r2SCAN meta-GGA run on Bi3O4Cl (space group C2/c) finished: volume = 19 Å³ per atom [experiment: volume = 18.66 Å³/atom (293 K, diffraction)]
r2SCAN meta-GGA run on Ba(OH)Cl (space group Pnma) finished: volume = 18 Å³ per atom
r2SCAN+U run on Cu2NiMn3O8 (space group R-3m) finished: volume = 10 Å³ per atom
r2SCAN+U run on Rb2KCrF6 (space group I4/m) finished: volume = 17 Å³ per atom [experiment: Rb2KCrF6 (Fm-3m): volume = 17.14 Å³/atom (diffraction)]